As measured, HfRh (Pm-3m) has a = 3.227 Å (experimental value quoted from Pearson's Handbook).
Task: estimate the LAK result for HfRh (Pm-3m).
Answer: a-axis lattice constant 3.295 Å

When OsB2 (Pmmn) is measured, a = 4.685, b = 2.873, c = 4.077 Å (orthorhombic, powder XRD, on the paper's own axes).
Task: estimate the vdW-DF2 result for RuB2-type osmium diboride.
Answer: a-axis lattice constant 2.944 Å, cell length b 4.763 Å and lattice parameter c 4.158 Å